Simulation summary

hybrid DFT (HSE06) gives O-site S in spinel Sc2ZnO4 (12.5% S) a lattice constant a of 8.946 angstrom, a mean distance between the dopant and its 4 nearest neighbours of 2.399 angstrom and a relative change in mean atomic volume of 7.452 %.
DFT (r2SCAN) gives Cu-site Pd (site 1 of 3) in AgCu3Al6 in P3m1 (1 in 12) a lattice constant a of 4.174 angstrom, a unit cell dimension c of 10.20 angstrom, a mean distance between the dopant and its 11 nearest neighbours of 2.657 angstrom and a relative change in mean atomic volume of 0.579 %.
DFT (r2SCAN) gives Ni-site Pb in Cr3Si-type V3Ni (1 in 8) a lattice constant a of 4.685 angstrom, a mean distance between the dopant and its 12 nearest neighbours of 2.730 angstrom and a relative change in mean atomic volume of 3.263 %.
hybrid DFT (HSE06) gives Bi substituting for Ga in delafossite CuGaO2 in R-3m (7.69% Bi) a lattice constant a of 3.034 angstrom, a unit cell dimension c of 17.16 angstrom, a mean distance between the dopant and its 6 nearest neighbours of 2.292 angstrom and a relative change in mean atomic volume of 3.773 %.
DFT (r2SCAN) gives Si-site C in Mn5Si3-type pentatitanium trisilicide (1 in 12) a lattice constant a of 7.384 angstrom, a unit cell dimension c of 5.089 angstrom, a mean distance between the dopant and its 11 nearest neighbours of 2.637 angstrom and a relative change in mean atomic volume of -2.256 %.
DFT (r2SCAN) gives PdAu9Ag2 in P4/mmm a lattice constant a of 4.128 angstrom and a unit cell dimension c of 12.14 angstrom.
DFT (r2SCAN) gives Pd-site Pt (10-fold site) in ScPd7P2 in I4/mmm (1 in 35) a lattice constant a of 3.969 angstrom, a unit cell dimension c of 19.52 angstrom, a mean distance between the dopant and its 10 nearest neighbours of 2.679 angstrom and a relative change in mean atomic volume of 0.017 %.
DFT (r2SCAN) predicts that Nb substituting for Zr (site 1 of 4) in Zr5Te6 in P-3m1 (1 in 15) has a lattice constant a of 11.78 angstrom, a unit cell dimension c of 7.149 angstrom, a mean distance between the dopant and its 6 nearest neighbours of 2.964 angstrom and a relative change in mean atomic volume of -0.692 %.
DFT (PBEsol) gives Ni-site Bi in L12 PtNi3 (1 in 24) a lattice constant a of 3.639 angstrom, a mean distance between the dopant and its 12 nearest neighbours of 2.676 angstrom and a relative change in mean atomic volume of 3.250 %.
DFT (r2SCAN) predicts that In4GaAs2Sb3 in I-4m2 has a lattice constant a of 4.454 angstrom and a unit cell dimension c of 31.41 angstrom.
DFT (r2SCAN) gives Ag substituting for Na in NaBa3BiO6 in R-3c (1 in 4) a lattice constant a of 10.42 angstrom, a unit cell dimension c of 12.20 angstrom, a mean distance between the dopant and its 6 nearest neighbours of 2.540 angstrom and a relative change in mean atomic volume of 0.378 %.
DFT (r2SCAN) predicts that As substituting for P (7-fold site) in Na6WP4 in P63mc (1 in 16) has a lattice constant a of 9.122 angstrom, a unit cell dimension c of 7.167 angstrom, an average distance from the dopant atom to the nearest neighboring atom of 2.400 angstrom and a relative change in mean atomic volume of 0.472 %.
DFT (PBEsol) gives Ca-site Gd in dicalcium stannate (Ca2SnO4) in Pbam (1 in 8) a lattice constant a of 5.748 angstrom, a unit-cell parameter b of 9.674 angstrom, a unit cell dimension c of 3.303 angstrom, a mean distance between the dopant and its 7 nearest neighbours of 2.388 angstrom and a relative change in mean atomic volume of 1.594 %.
DFT (r2SCAN) gives Hf2CuIn in I4/mmm a lattice constant a of 4.427 angstrom, a unit cell dimension c of 15.42 angstrom, a density ρ of 11.77 g/cm^3, an average nearest-neighbor distance of 2.843 angstrom and a shortest nearest-neighbor distance of 2.743 angstrom.
DFT (r2SCAN) predicts that ScHf3N4 in Pm-3m has a lattice constant a of 4.514 angstrom.
DFT (r2SCAN) predicts that Ga-site B in wurtzite gallium(III) arsenide (1 in 18) has a lattice constant a of 3.960 angstrom, a unit cell dimension c of 6.527 angstrom, a mean distance between the dopant and its 4 nearest neighbours of 2.167 angstrom and a relative change in mean atomic volume of -2.555 %.
Experimentally, Na2NiGaF7 (Imma) has a = 7.181, b = 10.243, c = 7.426 Å (powder, on the paper's own axes). DFT (r2SCAN) predicts that weberite Na2NiGaF7 (remark: not the ground state) has a lattice constant a of 7.117 angstrom, a unit-cell parameter b of 10.18 angstrom and a unit cell dimension c of 7.406 angstrom.
DFT (r2SCAN) predicts that CsCuAs in C2/m has a lattice constant a of 14.09 angstrom, a unit-cell parameter b of 4.168 angstrom and a unit cell dimension c of 6.747 angstrom.
DFT (r2SCAN) predicts that Sr-site Ba (3-fold site) in Sr2Ag in C2/m (1 in 24) has a lattice constant a of 14.41 angstrom, a unit-cell parameter b of 4.366 angstrom, a unit cell dimension c of 9.617 angstrom, a mean distance between the dopant and its 3 nearest neighbours of 3.427 angstrom and a relative change in mean atomic volume of 0.724 %.
DFT (r2SCAN) gives HfNi2Te3 in C2/m a lattice constant a of 20.10 angstrom, a unit-cell parameter b of 3.876 angstrom, a unit cell dimension c of 7.308 angstrom, a density ρ of 8.050 g/cm^3, an average nearest-neighbor distance of 2.564 angstrom and a lattice angle β of the conventional cell of 100.4 deg.
DFT (r2SCAN) predicts that Ca4Pd3Zn in Pmm2 has a lattice constant a of 4.092 angstrom, a unit-cell parameter b of 4.316 angstrom, a unit cell dimension c of 10.91 angstrom, a density ρ of 4.695 g/cm^3, an average nearest-neighbor distance of 2.828 angstrom and an avg. distance from Pd to its 2 NNs of 2.677 angstrom.
DFT (r2SCAN) predicts that Mg3PtPd2 in P4/mmm has a lattice constant a of 3.018 angstrom, a unit cell dimension c of 10.26 angstrom, a density ρ of 8.543 g/cm^3, an average nearest-neighbor distance of 2.729 angstrom and a shortest nearest-neighbor distance of 2.729 angstrom.
DFT (PBEsol) gives Ni-site Fe (site 2 of 3) in Co3Pd2Ni3 in P3m1 (8.33% Fe) a lattice constant a of 2.567 angstrom, a unit cell dimension c of 16.35 angstrom, a mean distance between the dopant and its 12 nearest neighbours of 2.547 angstrom and a relative change in mean atomic volume of 0.167 %.
DFT (r2SCAN) gives Ti5In2Bi in I4/mmm a lattice constant a of 4.209 angstrom, a unit cell dimension c of 16.94 angstrom, a density ρ of 7.500 g/cm^3, an average nearest-neighbor distance of 2.965 angstrom and a shortest nearest-neighbor distance of 2.961 angstrom.
DFT (r2SCAN) gives Sr5Ga2Bi in I4/mcm a lattice constant a of 8.537 angstrom and a unit cell dimension c of 15.78 angstrom.
DFT (r2SCAN) predicts that CaLaPt2Ni6B2 in P6/mmm has a lattice constant a of 5.153 angstrom and a unit cell dimension c of 7.027 angstrom.
DFT (r2SCAN) gives In substituting for Mo in D019 MoCo3 in P63/mmc (1 in 6) a lattice constant a of 5.087 angstrom, a unit cell dimension c of 4.096 angstrom, a mean distance between the dopant and its 12 nearest neighbours of 2.596 angstrom and a relative change in mean atomic volume of 1.134 %.
DFT (r2SCAN) gives Rb substituting for K in K2Ag2GeSe4 in Fddd (1 in 8) a lattice constant a of 6.654 angstrom, a unit-cell parameter b of 13.91 angstrom, a mean distance between the dopant and its 17 nearest neighbours of 3.929 angstrom and a relative change in mean atomic volume of 1.132 %.
DFT (r2SCAN) predicts that In-site Al in SrIr2In2 in I4/mmm (1 in 10) has a lattice constant a of 4.475 angstrom, a unit cell dimension c of 11.04 angstrom, a mean distance between the dopant and its 4 nearest neighbours of 2.588 angstrom and a relative change in mean atomic volume of -1.536 %.
DFT (r2SCAN) gives In-site Ge (10-fold site) in NiIn5 in I4/mcm (1 in 20) a lattice constant a of 6.989 angstrom, a unit cell dimension c of 10.77 angstrom, a mean distance between the dopant and its 10 nearest neighbours of 2.920 angstrom and a relative change in mean atomic volume of -1.060 %.
DFT (r2SCAN) predicts that PtAl3 in Pnma has a lattice constant a of 6.843 angstrom, a unit-cell parameter b of 7.633 angstrom, a unit cell dimension c of 4.990 angstrom, a density ρ of 7.035 g/cm^3, an average nearest-neighbor distance of 2.528 angstrom and a shortest nearest-neighbor distance of 2.523 angstrom.
DFT (r2SCAN) predicts that Mg2La3Ga9 in C2/m has a lattice constant a of 10.94 angstrom, a unit-cell parameter b of 13.49 angstrom and a unit cell dimension c of 4.349 angstrom.